DFT results

With CHGNet 0.3.0 (machine-learned potential), we obtain for HfZrMo2O8 (space group C222) (remark: without LO-TO splitting) a highest-frequency Γ mode without LO–TO splitting of 618 cm⁻¹. With HSE06@PBE, we obtain for beta-MgCl2 (space group P-3m1) (+1% biaxial strain in the (0001) plane) a computed VBM–CBM gap of 6.79 eV. Experimentally, unstrained MgCl2 (R-3m) has a band gap of 7.5 eV (estimated from Cl K X-ray emission and absorption spectra). Calculations on hexagonal TiSiC2 (space group P63mc) (-2% biaxial strain in the (0001) plane) with DFT (PBEsol) yield a min. optical phonon freq. at Γ (imag. as negative) of 85.68 cm⁻¹. Calculations on cubic SrRu2NbO6 (space group Fm-3m) with SevenNet-0 (machine-learned potential) yield a Hill-averaged shear modulus GH of 26.72 GPa, an E_Hill of 76.62 GPa, a C11 of 267.0 GPa, a C12 of 155.2 GPa and a C44 of 15.50 GPa. With DFT (PBEsol), we obtain for orthorhombic AuSi4 (space group Ccce) a lattice parameter along the a axis of 5.591 Å, a unit-cell edge length b of 10.14 Å, a c-axis length of 5.638 Å, a mass density of 6.430 g/cm3 and a mean nearest-neighbor separation of 2.450 Å. With PBE+U, we obtain for orthorhombic Ca2Fe2PbO7 (space group Cmc21) a lattice parameter along the a axis of 19.66 Å, a unit-cell edge length b of 5.422 Å and a c-axis length of 5.618 Å. With MACE-MPA-0 (machine-learned potential), we obtain for Cd2GeSiO6 (space group R3) a cell volume per atom of 11.3 Å3/atom. Calculations on HfScW2Mo2 (space group Imm2) with DFT (r2SCAN) yield a cell volume per atom of 18.1 Å3/atom.